{"compound": "zinc-blende Si0.5Ge0.5", "method": "GFN1-xTB (tight binding)", "polycrystalline shear modulus in the Voigt-Reuss-Hill approximation [GPa]": 39.14, "Hill-averaged Young's modulus [GPa]": 100.3, "elastic stiffness constant C11 [GPa]": 114.4, "elastic stiffness constant C12 [GPa]": 57.32, "elastic stiffness constant C44 [GPa]": 48.35}
{"compound": "B2NAs", "space_group": "No. 115", "method": "r²SCAN", "lowest zone-centre optic mode frequency (negative when imaginary) [1/cm]": 322.7}
{"compound": "rhombohedral indium oxide", "system": "(0001) plane strained biaxially by -1%", "experiment": "unstrained In2O3 (bixbyite, Ia-3): band gap = 2.9 eV", "method": "PBE+D3(BJ)", "theoretical minimum vertical band gap [eV]": 1.019}
{"compound": "Ba2ScTaO6", "space_group": "No. 38", "method": "SevenNet-0 (machine-learned potential)", "remark": "without LO-TO splitting", "ω_max(Γ) [1/cm]": 712}
{"compound": "rock-salt lutetium monoselenide", "experiment": "a = 5.576 Å (diffraction)", "method": "GGA-PBEsol", "a [angstrom]": 5.548, "mass density [g/cc]": 9.876, "⟨d_NN⟩ [angstrom]": 2.774}
{"compound": "SnMgO2", "space_group": "No. 11", "system": "(001) plane strained biaxially by -1.5%", "method": "GGA-PBEsol", "longest Sn bond length in the first coordination shell [angstrom]": 2.273, "lattice strain perpendicular to the (001) planes [%]": 0.964}
{"compound": "Cu2SnMoS6", "space_group": "R3", "method": "GGA-PBE", "heat of formation [eV atom⁻¹]": -0.28}
{"compound": "TaTi2VO8", "space_group": "No. 8", "method": "GGA-PBE", "theoretical bandgap [eV]": 0.28}